Nb3CN2 (I4/mmm) by MS0 => electronic DOS in a window of about ±0.2 eV centered on the Fermi energy 0.432 states/eV per atom
tetragonal Ba2 O6 Pb1 Zr1 (I4/m, no. 87) by PBEsol => electron effective mass m* 0.37 m0
rhombohedral Ge4 N8 Pb1 Si1 (R3m, no. 160) by r2SCAN (remark: without LO-TO splitting) => highest optical phonon frequency at Γ 822 cm⁻¹
NiAs-type MgTe (P63/mmc), +3% biaxial strain in the (11-20) plane by PBEsol => E_strained − E_unstrained 12.65 meV per atom, ⟨σ_∥⟩ (tension positive) 2.549 GPa
tetragonal Hg1 Pb1 S2 (P-4m2, no. 115) by PBEsol => formation energy per atom -0.22 eV/atom
trigonal La1 O6 Pt1 Sb1 (P312, no. 149), -1.6% biaxial strain in the (0001) plane by r2SCAN => static ε_r 13.0
hexagonal ScN (scandium(III) nitride) (P63/mmc, no. 194), on the lattice of YN by r2SCAN => computed min. direct gap 1.683 eV [measured: unstrained ScN (rock-salt, Fm-3m): smallest direct gap = 2.1 eV]
trigonal C4 Mo1 Si2 Ti1 (P3m1, no. 156) by HSE06 => lowest zone-centre optic mode frequency (negative when imaginary) 107.8 cm⁻¹
tetragonal In1 Rb2 Sr1 (P4/mmm, no. 123) by PBEsol => K_0 7 GPa
Zr4NiRu (I422) by HSE06 => electronic DOS in a window of about ±0.2 eV centered on the Fermi energy 0.863 states/eV per atom
rhombohedral Al1 As5 Ga2 Y2 (R3m, no. 160) by HSE06 => formation energy per atom -0.68 eV/atom
beta-beryllium monoxide by Tersoff (force field) => atomic volume 7.9 Å3/atom [measured: volume = 6.97 Å³/atom (diffraction)]
Ca2AlAsO6 (Fm-3m) by r2SCAN => static ε_r 25.5
NiAs-type baria by r2SCAN => atomic volume 20.5 Å3/atom
K2S (Fm-3m), +2% uniaxial strain along [111] by PBEsol => E_strained − E_unstrained 0.891 meV per atom, uniaxial stress σ (positive in tension) 0.457 GPa
VBiO5 (C2/c) by PBEsol => formation energy per atom -1.53 eV/atom